Calculations on orthorhombic iridium monosilicide(011) with RPBE yield an adsorption energy of OH by RPBE of -0.99 eV.
Calculations on Cu₂Sr₄O₇ in #14 with DFT (r2SCAN) yield a depth of the self-trapped electron's level of 0.39 eV, an electron self-trapping energy of 0.13 eV and a self-trapping energy of an electron on a metal or metalloid of 0.13 eV.
With DFT (r2SCAN), we obtain for monoclinic yttrium oxyhydroxide a bulk modulus of 116 GPa.
With hybrid DFT (HSE06), we obtain for the point defect V_{Te}× in stannite ZnCu₂SiTe₄ in #121 a change of the net moment by a vacancy of 0.00 μB.
Calculations on SnMgNa₂Te₄ in #23 with r²SCAN+rVV10 yield a volume of 30.7 Å³ per atom.
Calculations on TiHg₇Rb₁₆F₃₂(100) in #123 with DFT (r2SCAN) (remark: perhaps lowered by a distortion) yield a surface energy of 0.20 J/m².
Calculations on the (20-1) surface of Be2Sn2As3P in C2 with DFT (r2SCAN) yield an adsorption energy of whole H2 in r2SCAN of -0.06 eV.
With hybrid DFT (HSE06), we obtain for TiGeO₃ in #87 a formation energy of -2.27 eV per atom.
With r²SCAN+rVV10, we obtain for CuGeSiP₃(20-1) in #8 a surface energy of 0.99 J/m².
With r²SCAN+rVV10, we obtain for the (100) surface of InGaAl2O6 in C2/c a semilocal electron affinity of 5.85 eV and a semilocal ionisation energy of 8.34 eV.
Measurements on Sb2S3 (Pnma) find a smallest direct gap of 1.72 eV (single crystal, direct, optical absorption) and a band gap of 1.62 eV. With hybrid DFT (HSE06), we obtain for antimony trisulfide in #14 a calculated least direct gap of 2.28 eV and a calculated band gap with spin-orbit coupling of 2.19 eV.
With r²SCAN+rVV10, we obtain for ReYB₄(211) in #55 a surface energy of 2.60 J/m².
With r²SCAN+rVV10, we obtain for the (221) surface of Ti3Zn2N in P4132 a surface energy of 2.32 J/m².
Calculations on PtBaP in #198 with DFT (r2SCAN) yield a volume of 23.6 Å³ per atom.
Calculations on MnP-type ruthenium monophosphide with DFT (r2SCAN) yield a formation energy of -0.63 eV per atom.
Calculations on GaPtGe in #216 with DFT (r2SCAN) yield an elongation of the equilibrium shape of 1, a flatness of the equilibrium shape of 1, a mean surface energy of the equilibrium shape of 0.89 J/m² and a formation energy of a 5 nm particle of -0.351 eV per atom.
Calculations on monoclinic zinc diarsenide with hybrid DFT (HSE06) yield a complexity factor of the holes in HSE06 of 4.0, a hole mass in HSE06, in the lightest direction of 0.14 mₑ, a hole mass in HSE06, in the heaviest direction of 6.55 mₑ, a least vertical distance from the holes' band to the next, near its edge, in HSE06 of 0.00 eV, an assured complexity factor of the holes in HSE06 of 4.0 and an assured density-of-states mass of the holes in HSE06 of 0.87 mₑ.
Experimentally, TiSrN2 (P4/nmm) has a band gap of 1.63 eV (polycrystal, optical absorption edge). With r²SCANh, we obtain for TiSrN₂ in #129 a calculated band gap of 1.86 eV.
Calculations on Al₇Cu₂₄Pt in #44 with DFT (r2SCAN) yield a density of 8.18 g/cm³, an energy above competing phases of 32 meV/atom, a cohesive energy of 4.08 eV/atom and a states at Fermi level of 0.29 per eV per atom.
With an optimally tuned hybrid (PBE-based, with a spin-orbit correction), we obtain for Bi2Ti4O11 in C2/c a calculated excess of the least direct gap over the band gap, by the optimally tuned hybrid of 0.32 eV.
Calculations on Heusler InZrPd₂ with DFT (r2SCAN) yield a density of 9.76 g/cm³, an energy above competing phases of -28 meV/atom, a cohesive energy of 4.82 eV/atom and a states at Fermi level of 0.65 per eV per atom.
Calculations on Au₂NiLa₅ in #55 with r²SCAN+rVV10 yield a magnetic moment of 0.00 μB per atom.
With DFT (r2SCAN), we obtain for GaIrLa₂(10-2) in #11 a work function of 2.80 eV.
With DFT (r2SCAN), we obtain for NbScDy₂O₇ in #74 a formation energy of -3.62 eV per atom.